Computed values

Q: What does HSE06+D3 give for Li2SiOS2 (space group Cmc21)?
A: The formation enthalpy is -1.72 eV/atom.

Task: estimate the HSE06 result for orthorhombic Ga$_2$AlN$_3$ (gallium aluminum nitride) (space group Cmc2$_1$, no. 36).
Answer: calculated smallest direct band-gap energy E$_g$,dir 3.86 eV
In the lab, Ga2AlN3 (alloy, P63mc) shows a band gap of 4.09 eV (film, photoluminescence peak).

Task: estimate the HSE06 result for tetragonal Cd1 P4 Si2 Zn1 (space group I-4, no. 82).
Answer: mean atomic volume 20.1 Å³/atom

Task: estimate the r2SCAN, intrinsic part, bands filled at 300 K result for rhombohedral ScHfNb$_2$C$_4$ (scandium hafnium niobium carbide) (space group R3m, no. 160).
Answer: r2SCAN spin Hall conductivity with spin polarization parallel to the spin current 73 ħ/e S/cm and σ$_{SH}$ (r2SCAN) -89 ħ/e S/cm